Relaxed structures from a DFT study of Si on Se's site in As2Se3 (C2/m)

They can include metastable forms and reference structures, such as a clean host or a free molecule. Learned potentials proposed many of the starting structures, and made any amorphous part.

A periodic cell (As20Se29Si, charge -2), relaxed in r2SCAN+rVV10 with forces of up to 0.17 eV/Å left:
50
Lattice="-0.8078 0 9.4708 6.8407 -9.333 0.0162 6.8407 9.333 0.0162" pbc="T T T"
Se 5.012 -5.634 0.349
Se 4.959 -1.851 0.34
Se 4.954 1.866 0.333
Se 4.981 5.651 0.354
As 9.824 -0.031 0.842
As 2.605 -1.882 1.361
As 2.609 1.874 1.36
As 9.567 3.695 1.426
As 9.556 -3.724 1.455
Se 7.014 -7.443 2.696
Se 7.008 0.001 2.745
Se 7.044 3.716 2.733
Se 7.015 7.447 2.677
Se 7.038 -3.726 2.766
Se 10.254 -1.829 3.2
Se 10.261 1.822 3.196
Se 3.344 0 3.286
Se 3.413 -3.808 3.381
Se 3.431 3.806 3.365
As 1.075 0.002 4.03
As 8.017 -1.801 4.083
As 8.017 1.801 4.069
As 7.984 5.537 4.132
As 8.012 -5.532 4.162
As 4.675 -5.569 5.217
As 4.663 5.577 5.244
As 4.851 -1.841 5.44
As 4.85 1.845 5.445
As 11.67 -0.015 5.455
Se 9.387 0.008 6.249
Se 2.567 1.851 6.348
Se 9.382 -3.674 6.359
Se 2.569 -1.854 6.351
Se 9.416 3.66 6.384
Se 5.768 -3.745 6.695
Se 5.755 3.751 6.707
Se 5.708 -7.441 6.762
Se 5.859 0.002 6.756
Se 5.681 7.439 6.797
As 3.159 0.002 8.069
As 10.122 -1.861 8.216
As 10.199 1.914 8.16
As 3.347 -3.666 8.272
As 3.328 3.688 8.264
Se 7.828 -5.619 9.209
Se 7.797 -1.874 9.228
Se 12.624 0 9.22
Se 7.855 1.862 9.201
Se 7.838 5.614 9.201
Si 1.139 -0.002 9.432

A periodic cell (As20Se29Si), relaxed in r2SCAN+rVV10 with forces of up to 0.12 eV/Å left:
50
Lattice="-0.8078 0 9.4708 6.8407 -9.333 0.0162 6.8407 9.333 0.0162" pbc="T T T"
Se 5.082 -5.571 0.272
Se 5.082 5.572 0.274
Se 4.868 -1.833 0.384
Se 4.868 1.832 0.383
As 9.296 0.001 1.123
As 9.539 -3.66 1.277
As 9.534 3.661 1.276
As 2.484 -1.89 1.373
As 2.484 1.888 1.373
Se 7.351 -0.001 2.61
Se 7.016 -7.408 2.785
Se 7.13 -3.685 2.801
Se 7.131 3.685 2.803
Se 7.018 7.408 2.789
Se 3.332 0.001 3.187
Se 10.421 -1.896 3.286
Se 10.421 1.896 3.289
Se 3.429 -3.719 3.384
Se 3.427 3.718 3.389
As 1.144 -0.001 4.11
As 8.015 -5.549 4.186
As 8.23 -1.897 4.176
As 8.228 1.895 4.176
As 8.021 5.547 4.19
As 4.603 -5.388 5.131
As 4.604 5.388 5.134
As 11.633 0.003 5.287
As 4.786 -1.774 5.459
As 4.786 1.775 5.461
Se 2.459 -1.843 6.326
Se 9.495 -0.001 6.269
Se 2.459 1.844 6.332
Se 9.411 -3.654 6.37
Se 9.409 3.657 6.368
Se 5.735 -7.353 6.643
Se 5.735 7.355 6.644
Se 5.707 -3.649 6.696
Se 5.709 3.65 6.696
Se 5.757 0 6.855
As 10.547 -1.954 8.009
As 10.547 1.958 8.009
As 2.987 0 8.054
As 3.37 -3.61 8.308
As 3.368 3.611 8.309
Se 7.805 -5.548 9.227
Se 7.75 -1.896 9.231
Se 7.746 1.896 9.23
Se 7.804 5.547 9.228
Se 12.352 0.002 9.39
Si 0.914 0 9.462

A periodic cell (As20Se29Si, charge +2), relaxed in r2SCAN+rVV10 with forces of up to 0.19 eV/Å left:
50
Lattice="-0.8078 0 9.4708 6.8407 -9.333 0.0162 6.8407 9.333 0.0162" pbc="T T T"
Se 5.095 -5.471 0.302
Se 5.122 5.461 0.255
Se 5.182 -1.873 0.359
Se 5.133 1.803 0.405
As 9.436 0.025 1.046
Si 0.778 -0.132 1.062
As 9.517 -3.726 1.158
As 9.523 3.663 1.255
As 2.278 -2.025 1.406
As 2.18 1.81 1.645
Se 7.387 -0.046 2.412
Se 7.058 7.406 2.716
Se 7.208 -3.607 2.755
Se 7.134 3.651 2.755
Se 7.05 -7.236 2.965
Se 3.391 -3.744 3.227
Se 10.354 1.905 3.176
Se 10.453 -1.851 3.308
Se 3.395 0.006 3.264
Se 3.445 3.746 3.353
As 8.142 1.829 4.014
As 8.199 -1.814 4.084
As 8.087 -5.371 4.295
As 8.146 5.371 4.291
As 1.612 -0.033 4.79
As 11.583 -0.137 5.101
As 4.636 5.477 5.135
As 4.617 -5.455 5.173
As 4.625 1.95 5.257
As 4.759 -1.841 5.378
Se 2.476 -1.905 6.193
Se 2.42 1.891 6.247
Se 9.368 -3.638 6.334
Se 9.543 0.004 6.35
Se 9.305 3.662 6.301
Se 5.693 -7.249 6.538
Se 5.752 7.366 6.501
Se 5.655 3.682 6.642
Se 5.685 -3.69 6.657
Se 5.576 0.011 6.882
As 10.423 -1.975 7.927
As 10.445 2 7.909
As 3.442 -3.656 8.374
As 3.657 -0.011 8.421
As 3.454 3.603 8.392
Se 12.167 0.062 9.005
Se 7.905 -1.887 9.071
Se 7.845 1.857 9.11
Se 7.787 5.573 9.179
Se 7.803 -5.55 9.254

A periodic cell (As20Se29Si, charge +4), relaxed in r2SCAN+rVV10 with forces of up to 0.17 eV/Å left:
50
Lattice="-0.8078 0 9.4708 6.8407 -9.333 0.0162 6.8407 9.333 0.0162" pbc="T T T"
Se 5.034 -5.619 0.198
Se 5.034 5.62 0.197
Se 5.003 -1.857 0.323
Se 5.008 1.864 0.321
As 9.524 -3.684 1.23
Si 0.733 -0.01 1.241
As 9.492 0.001 1.172
As 9.524 3.687 1.233
As 2.763 -1.925 1.42
As 2.77 1.931 1.414
Se 7.363 -0.001 2.433
Se 7.126 -3.737 2.656
Se 7.128 3.735 2.66
Se 7.042 -7.601 2.947
Se 7.04 7.598 2.953
Se 3.463 3.671 3.148
Se 3.464 -3.672 3.158
Se 10.331 -1.934 3.155
Se 10.331 1.93 3.156
Se 3.56 0.001 3.295
As 8.127 -1.887 4.019
As 8.126 1.883 4.021
As 8.094 -5.475 4.105
As 8.097 5.47 4.113
As 1.463 0.004 4.443
As 11.546 0 5.225
As 4.754 -5.54 5.3
As 4.757 5.54 5.303
As 4.8 -1.904 5.431
As 4.806 1.905 5.433
Se 9.384 -0.003 6.206
Se 9.36 -3.669 6.337
Se 2.573 -1.919 6.263
Se 2.574 1.923 6.256
Se 9.357 3.672 6.338
Se 5.703 -7.411 6.623
Se 5.702 7.412 6.624
Se 5.747 -3.781 6.761
Se 5.749 3.781 6.766
Se 5.48 0.001 7.067
As 10.247 -1.924 8.026
As 10.248 1.928 8.025
As 3.343 -3.746 8.209
As 3.292 -0.002 8.171
As 3.343 3.748 8.208
Se 7.831 -1.877 9.145
Se 7.831 1.878 9.146
Se 7.853 -5.683 9.245
Se 12.063 0.004 9.187
Se 7.853 5.683 9.247

A periodic cell (As20Se29Si, charge -1, atomic moments summing to 0.5 μB), relaxed in r2SCAN+rVV10 with forces of up to 0.13 eV/Å left:
50
Lattice="-0.8078 0 9.4708 6.8407 -9.333 0.0162 6.8407 9.333 0.0162" pbc="T T T"
Si 1.836 0 0.017
Se 5.051 -5.631 0.298
Se 5.05 5.633 0.301
Se 4.948 -1.858 0.393
Se 4.949 1.859 0.394
As 9.704 0.001 0.95
As 9.527 -3.626 1.334
As 9.525 3.627 1.332
As 2.567 -1.897 1.37
As 2.568 1.895 1.371
Se 7.027 -7.422 2.718
Se 7.061 -3.695 2.712
Se 7.122 -0.001 2.698
Se 7.062 3.695 2.714
Se 7.029 7.422 2.722
Se 10.278 -1.844 3.217
Se 10.278 1.844 3.218
Se 3.357 0.001 3.268
Se 3.404 -3.77 3.434
Se 3.402 3.771 3.438
As 7.958 -5.522 4.134
As 8.049 -1.816 4.093
As 1.127 0 4.078
As 8.049 1.813 4.093
As 7.963 5.519 4.138
As 4.619 -5.444 5.169
As 4.621 5.446 5.174
As 11.665 -0.001 5.393
As 4.806 -1.796 5.461
As 4.806 1.798 5.463
Se 9.434 -0.001 6.217
Se 9.425 -3.655 6.417
Se 2.502 -1.847 6.371
Se 2.502 1.849 6.376
Se 9.424 3.656 6.414
Se 5.713 -7.404 6.722
Se 5.742 -3.688 6.686
Se 5.745 3.69 6.687
Se 5.713 7.405 6.726
Se 5.822 0 6.809
As 10.406 1.96 8.049
As 10.401 -1.958 8.051
As 3.062 0 8.063
As 3.38 -3.629 8.327
As 3.379 3.629 8.329
Se 7.827 -5.61 9.212
Se 7.818 -1.875 9.218
Se 7.818 1.875 9.217
Se 7.825 5.609 9.213
Se 12.492 0.002 9.353

A periodic cell (As20Se29Si, charge +1, atomic moments summing to 0.6 μB), relaxed in r2SCAN+rVV10:
50
Lattice="-0.8078 0 9.4708 6.8407 -9.333 0.0162 6.8407 9.333 0.0162" pbc="T T T"
Se 5.057 -5.621 0.257
Se 5.052 5.622 0.265
Se 4.936 -1.87 0.409
Se 4.932 1.868 0.411
As 9.255 0.002 1.083
As 9.53 -3.674 1.342
As 9.526 3.672 1.334
As 2.59 -1.857 1.362
As 2.588 1.856 1.36
Se 7.328 -0.002 2.606
Se 7.022 -7.44 2.709
Se 7.027 7.436 2.713
Se 7.109 -3.713 2.755
Se 7.119 3.713 2.762
Se 3.33 0.005 3.185
Se 10.373 -1.904 3.252
Se 10.377 1.898 3.253
Se 3.388 -3.712 3.425
Se 3.379 3.714 3.425
As 1.083 0 4.07
As 7.953 -5.575 4.156
As 8.189 -1.901 4.159
As 8.194 1.899 4.164
As 7.964 5.575 4.164
As 4.647 -5.431 5.176
As 4.656 5.439 5.191
As 11.594 -0.001 5.3
As 4.856 -1.792 5.461
As 4.862 1.799 5.464
Se 9.41 -0.004 6.208
Se 2.517 -1.83 6.336
Se 2.522 1.837 6.339
Se 9.411 -3.658 6.394
Se 9.41 3.656 6.389
Se 5.68 -7.39 6.683
Se 5.749 -3.682 6.708
Se 5.753 3.686 6.718
Se 5.679 7.388 6.692
Se 5.808 0.001 6.849
As 10.407 -1.97 8.012
As 3.025 0.003 7.976
As 10.425 1.971 8.009
As 3.395 -3.628 8.344
As 3.392 3.631 8.347
Se 7.696 -1.938 9.243
Se 7.691 1.936 9.246
Se 7.844 -5.595 9.26
Se 7.845 5.592 9.26
Si 0.992 -0.001 9.415
Se 12.465 0 9.382

A periodic cell (As20Se29Si, charge -2), relaxed in r2SCAN+rVV10 with forces of up to 0.11 eV/Å left:
50
Lattice="-0.8078 0 9.4708 6.8407 -9.333 0.0162 6.8407 9.333 0.0162" pbc="T T T"
Se 4.97 -5.605 0.269
Se 4.972 5.607 0.277
Se 5.073 -1.855 0.371
Se 11.834 -0.002 0.362
Se 5.075 1.846 0.371
As 9.44 -3.763 1.171
As 9.439 3.774 1.157
As 9.535 0.005 1.342
As 2.924 -1.753 1.63
As 2.929 1.758 1.634
Se 7.047 -3.776 2.705
Se 7.026 -0.001 2.731
Se 7.049 3.77 2.708
Se 7.134 -7.481 2.804
Se 7.132 7.473 2.813
Se 3.483 -3.786 3.21
Se 10.246 -1.848 3.177
Se 10.249 1.845 3.17
Se 3.484 3.782 3.222
Si 3.405 0 3.38
As 8.042 -5.603 4.095
As 8.04 -1.887 4.058
As 8.044 1.884 4.056
As 8.048 5.595 4.101
As 1.156 -0.003 4.315
As 4.59 -1.639 5.091
As 4.596 1.711 5.143
As 4.968 -5.565 5.478
As 11.783 -0.007 5.478
As 4.939 5.57 5.466
Se 2.489 -1.835 6.247
Se 9.486 -3.727 6.29
Se 9.484 -0.005 6.261
Se 2.475 1.845 6.268
Se 9.503 3.717 6.284
Se 5.753 0.014 6.495
Se 5.83 -3.773 6.724
Se 5.819 3.752 6.699
Se 5.842 -7.526 6.875
Se 5.841 7.501 6.868
As 3.329 -3.733 8.147
As 10.166 -1.856 8.156
As 10.167 1.848 8.151
As 3.311 3.729 8.167
As 3.319 -0.004 8.295
Se 7.869 -5.578 9.131
Se 7.826 -1.847 9.108
Se 7.824 1.831 9.104
Se 7.864 5.562 9.106
Se 1.117 0.001 9.339

A periodic cell (As20Se29Si), relaxed in r2SCAN+rVV10 with forces of up to 0.23 eV/Å left:
50
Lattice="-0.8078 0 9.4708 6.8407 -9.333 0.0162 6.8407 9.333 0.0162" pbc="T T T"
Se 5.098 1.807 0.241
Se 4.87 -5.536 0.3
Se 11.806 0.109 0.271
Se 5.095 5.682 0.273
Se 5.049 -1.842 0.589
As 2.657 1.969 1.178
As 9.621 -3.742 1.264
As 9.494 0.034 1.341
As 9.305 3.755 1.306
As 2.846 -1.757 1.706
Se 7.063 -7.391 2.601
Se 7.146 -3.741 2.677
Se 7.084 0.019 2.777
Se 7.024 3.757 2.779
Se 7.008 7.516 2.805
Se 3.399 -3.815 3.098
Se 10.239 1.916 3.142
Se 10.326 -1.829 3.203
Se 3.481 3.679 3.252
Si 3.095 -0.352 3.863
As 8.065 -5.565 4.039
As 8.104 -1.866 4.065
As 0.751 0.154 4.173
As 8.074 1.894 4.152
As 8.023 5.635 4.155
As 4.583 1.367 4.948
As 5.226 -2.081 5.341
As 4.961 5.619 5.428
As 4.877 -5.61 5.497
As 11.653 0.051 5.456
Se 2.788 -1.772 5.727
Se 9.44 3.837 6.212
Se 9.527 -3.752 6.276
Se 9.37 0.005 6.267
Se 2.667 1.81 6.345
Se 5.88 -0.094 6.516
Se 5.846 3.87 6.799
Se 5.815 7.578 6.783
Se 5.744 -7.461 6.877
Se 5.932 -3.831 6.881
As 3.612 3.725 7.954
As 10.027 1.849 8.129
As 10.217 -1.872 8.181
As 3.385 0.022 8.281
As 3.236 -3.661 8.449
Se 7.872 -5.616 9.195
Se 7.88 -1.946 9.21
Se 1.088 0.039 9.188
Se 7.721 1.783 9.155
Se 7.79 5.661 9.233

A periodic cell (As20Se29Si, charge -1, atomic moments summing to 0.6 μB), relaxed in r2SCAN+rVV10 with forces of up to 0.11 eV/Å left:
50
Lattice="-0.8078 0 9.4708 6.8407 -9.333 0.0162 6.8407 9.333 0.0162" pbc="T T T"
Se 4.994 -5.6 0.287
Se 5.12 -1.86 0.31
Se 5.123 1.86 0.312
Se 4.998 5.607 0.291
Se 11.825 0.006 0.382
As 9.483 -3.758 1.221
As 9.481 3.756 1.226
As 9.52 0 1.358
As 2.929 -1.786 1.49
As 2.928 1.79 1.49
Se 7.161 -7.489 2.745
Se 7.05 -3.774 2.705
Se 7.005 0 2.747
Se 7.05 3.778 2.703
Se 7.16 7.491 2.746
Se 10.225 -1.838 3.196
Se 10.223 1.837 3.197
Se 3.465 3.787 3.249
Se 3.463 -3.786 3.252
Si 3.401 0 3.366
As 8.029 -5.603 4.08
As 8.014 -1.887 4.076
As 8.012 1.89 4.077
As 8.027 5.606 4.081
As 1.124 0 4.253
As 4.545 -1.683 5.106
As 4.544 1.65 5.08
As 4.9 -5.6 5.466
As 11.754 0.001 5.485
As 4.919 5.597 5.476
Se 9.47 -3.722 6.329
Se 2.471 -1.836 6.301
Se 9.46 -0.001 6.302
Se 2.484 1.837 6.298
Se 9.457 3.723 6.327
Se 5.728 -0.007 6.485
Se 5.803 -3.807 6.729
Se 5.814 3.824 6.754
Se 5.809 -7.511 6.869
Se 5.812 7.523 6.873
As 3.378 -3.741 8.14
As 3.399 3.739 8.131
As 10.163 -1.856 8.177
As 3.397 0.002 8.193
As 10.158 1.853 8.177
Se 7.895 -5.618 9.194
Se 7.825 -1.872 9.15
Se 7.823 1.869 9.152
Se 7.892 5.616 9.198
Se 1.155 0.002 9.344

A periodic cell (As20Se29Si, charge -2), relaxed in r2SCAN+rVV10:
50
Lattice="-0.8078 0 9.4708 6.8407 -9.333 0.0162 6.8407 9.333 0.0162" pbc="T T T"
Se 4.979 -5.55 0.289
Se 5.081 -1.862 0.315
Se 5.076 1.859 0.307
Se 4.973 5.548 0.291
Se 11.806 0 0.386
As 2.607 -1.748 1.224
As 2.603 1.745 1.218
As 9.432 -0.001 1.306
As 9.387 -3.786 1.453
As 9.379 3.784 1.459
Se 6.97 -0.004 2.601
Se 7.052 -3.716 2.668
Se 7.053 3.707 2.66
Se 7.113 -7.436 2.833
Se 7.116 7.438 2.84
Se 3.521 -3.757 3.141
Se 3.446 0.002 3.083
Se 3.52 3.753 3.134
Se 10.163 -1.857 3.199
Se 10.159 1.851 3.203
As 7.859 -1.878 3.986
As 7.854 1.873 3.987
As 1.232 0.003 4.087
As 8.316 -5.817 4.336
As 8.324 5.827 4.349
As 4.877 -5.585 5.394
As 4.88 5.58 5.395
As 4.954 -1.805 5.48
As 11.68 -0.002 5.453
As 4.954 1.803 5.482
Se 2.561 -1.876 6.055
Se 2.565 1.883 6.056
Se 9.474 -3.701 6.289
Se 9.436 -0.002 6.303
Se 9.475 3.7 6.291
Se 5.837 -7.46 6.756
Se 5.801 -3.729 6.776
Se 5.804 3.728 6.779
Se 5.837 7.455 6.758
Si 5.916 -0.003 6.888
As 3.261 -3.829 8.189
As 10.126 -1.854 8.244
As 3.929 -0.005 8.232
As 10.129 1.849 8.246
As 3.258 3.816 8.179
Se 7.793 -5.593 9.146
Se 7.804 -1.873 9.145
Se 7.806 1.868 9.147
Se 0.908 -0.006 9.222
Se 7.792 5.588 9.153

A periodic cell (As20Se29Si), relaxed in r2SCAN+rVV10 with forces of up to 0.17 eV/Å left:
50
Lattice="-0.8078 0 9.4708 6.8407 -9.333 0.0162 6.8407 9.333 0.0162" pbc="T T T"
Se 5.068 5.565 0.2
Se 5.016 -5.543 0.344
Se 11.823 0 0.297
Se 4.998 -1.786 0.452
Se 5.022 1.957 0.509
As 9.459 0.038 1.211
As 2.484 -1.803 1.259
As 9.545 3.787 1.345
As 9.349 -3.767 1.43
As 2.504 1.765 1.386
Se 7.146 -3.633 2.647
Se 7.047 0.096 2.71
Se 7.026 3.791 2.711
Se 6.961 7.414 2.695
Se 7.054 -7.494 2.935
Se 3.385 -3.745 3.093
Se 3.346 -0.028 3.099
Se 10.259 1.971 3.146
Se 10.327 -1.78 3.189
Se 3.463 3.783 3.194
As 8.074 -1.832 3.973
As 7.991 5.609 4.045
As 1.15 -0.065 4.113
As 8.027 1.911 4.051
As 8.293 -5.779 4.436
As 4.731 1.796 5.274
As 5.509 -2.18 5.369
As 11.68 -0.071 5.374
As 4.837 5.527 5.378
As 5.036 -5.638 5.496
Se 2.416 1.865 6.033
Se 3.217 -1.644 6.053
Se 9.443 -3.75 6.281
Se 9.469 0.054 6.265
Se 9.592 3.833 6.29
Si 5.04 -0.231 6.711
Se 5.729 3.58 6.698
Se 5.802 7.43 6.726
Se 5.852 -7.551 6.797
Se 6.095 -3.912 6.961
As 10.136 1.831 8.112
As 3.398 -3.759 8.211
As 10.187 -1.908 8.229
As 3.281 3.819 8.252
As 3.584 0.081 8.555
Se 7.909 5.644 9.015
Se 7.824 -1.824 9.149
Se 7.823 1.839 9.053
Se 7.767 -5.545 9.241
Se 0.769 0.052 9.309

A periodic cell (As20Se29Si, atomic moments summing to 1.1 μB), relaxed in r2SCAN+rVV10:
50
Lattice="-0.8078 0 9.4708 6.8407 -9.333 0.0162 6.8407 9.333 0.0162" pbc="T T T"
Se 11.723 -0.016 0.178
Se 4.985 -5.646 0.334
Se 4.98 5.643 0.261
Se 5.066 1.86 0.413
Se 4.996 -1.921 0.472
As 9.548 -3.917 1.243
As 9.336 0.117 1.225
As 2.678 1.748 1.203
As 2.641 -1.783 1.309
As 9.503 3.847 1.357
Se 6.993 -7.492 2.633
Se 7.025 3.837 2.735
Se 6.976 7.526 2.729
Se 7.015 -3.803 2.78
Se 7.015 -0.021 2.773
Se 3.395 3.769 3.036
Se 3.394 -3.657 3.19
Se 3.355 0.025 3.175
Se 10.208 1.865 3.153
Se 10.299 -1.915 3.334
As 7.993 -5.674 4.021
As 1.103 0.052 4.028
As 7.963 1.9 4.05
As 8.035 -1.936 4.11
As 7.999 5.67 4.089
As 11.421 -0.022 5.237
As 4.731 5.647 5.316
As 4.839 -5.587 5.4
As 5.276 -1.909 5.695
As 5.412 1.789 5.788
Se 9.385 -3.878 6.252
Se 2.933 -1.797 6.335
Se 9.228 0.041 6.259
Se 3.071 1.726 6.287
Se 9.418 3.832 6.262
Se 5.639 -7.495 6.726
Se 5.531 7.527 6.72
Se 5.92 -3.922 6.905
Se 5.94 3.874 6.912
Si 6.084 -0.236 7.341
As 9.971 -1.777 8.04
As 3.489 3.694 8.112
As 3.342 -3.723 8.163
As 10.149 1.928 8.153
As 3.73 -0.072 8.259
Se 7.463 -1.584 8.919
Se 7.911 -5.641 9.106
Se 1.099 -0.016 9.058
Se 7.86 5.64 9.133
Se 7.732 1.95 9.221

A periodic cell (As20Se29Si, charge -1, atomic moments summing to 0.5 μB), relaxed in r2SCAN+rVV10 with forces of up to 0.13 eV/Å left:
50
Lattice="-0.8078 0 9.4708 6.8407 -9.333 0.0162 6.8407 9.333 0.0162" pbc="T T T"
Se 5.004 -5.546 0.286
Se 5.058 -1.858 0.343
Se 5.055 1.851 0.344
Se 4.999 5.538 0.288
Se 11.825 -0.003 0.397
As 2.573 -1.782 1.265
As 9.436 -0.003 1.287
As 2.569 1.772 1.265
As 9.408 -3.783 1.426
As 9.405 3.775 1.426
Se 6.986 -0.005 2.581
Se 7.079 -3.715 2.656
Se 7.081 3.702 2.65
Se 7.114 -7.44 2.831
Se 7.118 7.432 2.836
Se 3.511 -3.773 3.132
Se 3.418 -0.004 3.082
Se 3.509 3.765 3.129
Se 10.186 -1.856 3.212
Se 10.186 1.844 3.214
As 7.883 -1.873 3.968
As 7.883 1.864 3.967
As 1.233 -0.002 4.117
As 8.296 -5.8 4.327
As 8.304 5.796 4.336
As 4.885 -5.606 5.395
As 4.929 -1.86 5.418
As 11.751 -0.007 5.448
As 4.924 1.853 5.419
As 4.884 5.594 5.398
Se 2.554 -1.888 6.036
Se 2.551 1.885 6.035
Se 9.472 -3.71 6.305
Se 9.533 -0.005 6.307
Se 9.477 3.701 6.303
Se 5.873 -7.445 6.765
Se 5.815 -3.734 6.761
Se 5.815 3.727 6.762
Se 5.873 7.431 6.766
Si 5.666 -0.003 6.892
As 3.259 -3.851 8.166
As 10.169 -1.846 8.241
As 10.174 1.835 8.241
As 3.255 3.838 8.164
As 3.817 -0.004 8.359
Se 7.792 -5.567 9.147
Se 7.828 -1.848 9.115
Se 7.829 1.837 9.116
Se 7.792 5.554 9.149
Se 0.905 -0.006 9.23

A periodic cell (As20Se29Si, charge +2), relaxed in r2SCAN+rVV10:
50
Lattice="-0.8078 0 9.4708 6.8407 -9.333 0.0162 6.8407 9.333 0.0162" pbc="T T T"
Se 4.96 -5.584 0.195
Se 11.821 0 0.312
Se 5.022 5.652 0.35
Se 5.156 -2.043 0.552
Se 5.294 1.996 0.737
As 9.49 -3.676 1.304
As 9.479 -0.01 1.335
As 9.301 3.682 1.306
As 2.726 -1.905 1.391
As 2.787 1.998 1.381
Se 7.087 -7.427 2.526
Se 7.024 3.658 2.6
Se 7.015 -3.781 2.672
Se 7.027 -0.106 2.716
Se 7.084 7.508 2.705
Se 3.423 -3.795 3.147
Se 3.409 -0.024 3.146
Se 3.402 3.719 3.125
Se 10.225 1.822 3.17
Se 10.236 -1.951 3.262
As 7.937 -5.641 3.985
As 1.165 0.029 4.001
As 7.948 1.85 3.96
As 7.994 -1.906 4.099
As 8.134 5.786 4.254
As 4.538 -1.918 5.285
As 4.838 -5.589 5.397
As 11.669 0.033 5.39
As 5.335 2.137 5.489
As 5.038 5.611 5.51
Se 2.243 -1.954 6.021
Se 3.001 1.682 6.129
Se 9.597 -3.883 6.335
Se 9.443 -0.047 6.276
Se 9.4 3.724 6.282
Se 5.676 -3.672 6.698
Si 4.653 0.154 6.662
Se 5.778 -7.462 6.783
Se 5.841 7.553 6.805
Se 6.056 3.891 6.996
As 3.175 -3.925 8.099
As 10.154 -1.802 8.155
As 10.17 1.836 8.197
As 3.423 3.893 8.233
Se 1.525 -0.053 8.888
As 3.87 0.025 8.941
Se 7.948 -5.582 9.129
Se 7.826 -1.884 9.11
Se 7.79 1.753 9.161
Se 7.747 5.55 9.212

A periodic cell (As20Se29Si, charge +1, atomic moments summing to 0.7 μB), relaxed in r2SCAN+rVV10 with forces of up to 0.17 eV/Å left:
50
Lattice="-0.8078 0 9.4708 6.8407 -9.333 0.0162 6.8407 9.333 0.0162" pbc="T T T"
Se 4.906 -5.674 0.15
Se 11.711 -0.014 0.281
Se 4.922 5.705 0.289
Se 5.179 -2.449 0.614
Se 5.248 2.305 0.617
As 9.406 -3.713 1.285
As 9.376 -0.017 1.284
As 2.849 1.978 1.313
As 9.273 3.716 1.33
As 2.849 -1.942 1.373
Se 7.143 -7.477 2.591
Se 6.973 -0.078 2.737
Se 7.053 3.738 2.692
Se 7.005 -3.87 2.785
Se 7.116 7.517 2.767
Se 10.186 -1.931 3.123
Se 10.209 1.802 3.096
Se 3.429 3.758 3.098
Se 3.433 -3.812 3.204
Se 3.539 -0.008 3.155
As 1.267 0.021 4.012
As 7.975 1.874 3.991
As 8.022 -5.699 4.053
As 7.994 -1.906 4.101
As 8.126 5.774 4.301
As 4.589 -1.845 5.345
As 4.79 -5.566 5.402
As 11.611 0.026 5.371
As 5.343 2.136 5.477
As 4.982 5.636 5.469
Se 2.303 -1.922 6.083
Se 9.535 -3.822 6.23
Se 9.349 -0.047 6.156
Se 3.019 1.698 6.184
Se 9.362 3.712 6.241
Se 5.667 -3.685 6.744
Si 4.701 0.21 6.741
Se 5.701 -7.5 6.779
Se 5.762 7.57 6.811
Se 6.003 3.94 6.971
As 3.205 -3.88 8.148
As 10.039 -1.815 8.102
As 10.066 1.829 8.149
As 3.386 3.864 8.207
Se 1.913 -0.065 8.906
Se 7.907 -5.671 9.086
Se 7.714 -1.907 9.08
As 4.296 -0.014 9.12
Se 7.696 1.827 9.141
Se 7.751 5.613 9.227

A periodic cell (As20Se29Si), relaxed in r2SCAN+rVV10 with forces of up to 0.11 eV/Å left:
50
Lattice="-0.8078 0 9.4708 6.8407 -9.333 0.0162 6.8407 9.333 0.0162" pbc="T T T"
Se 5.286 -1.81 0.045
Se 5.097 -5.604 0.251
Se 11.86 -0.046 0.418
Se 4.97 5.567 0.431
Se 4.913 1.755 0.493
As 2.909 -1.897 0.873
As 9.556 3.743 1.12
As 9.419 -3.755 1.385
As 9.544 0.028 1.398
As 2.589 1.509 1.447
Se 7.018 -3.656 2.686
Se 7.035 0.053 2.722
Se 7.119 3.821 2.702
Se 7.41 7.542 2.822
Se 7.01 -7.407 3.082
Si 2.555 -0.499 3.108
Se 3.381 3.749 3.208
Se 10.182 -1.825 3.255
Se 10.28 1.859 3.271
Se 3.599 -3.844 3.366
As 8.013 -5.453 4.13
As 7.957 -1.801 4.114
As 8.039 1.925 4.05
As 8.083 5.585 4.127
As 4.196 -1.739 4.442
As 1.21 0.445 4.85
As 4.968 -5.714 5.444
As 4.953 1.985 5.363
As 4.779 5.634 5.439
As 11.702 -0.067 5.515
Se 2.588 -1.828 6.2
Se 2.592 1.989 6.195
Se 9.547 3.663 6.337
Se 9.41 -3.714 6.38
Se 9.444 -0.019 6.389
Se 5.852 -3.875 6.708
Se 5.84 3.805 6.717
Se 5.825 0.239 6.776
Se 5.789 7.419 6.862
Se 5.767 -7.597 6.958
As 3.697 -3.803 7.903
As 3.695 0.026 7.986
As 10.131 -1.867 8.225
As 10.257 1.814 8.203
As 3.279 3.766 8.475
Se 1.022 -0.105 9.144
Se 7.914 5.573 9.061
Se 7.796 -5.548 9.242
Se 7.827 -1.814 9.224
Se 7.815 1.938 9.231
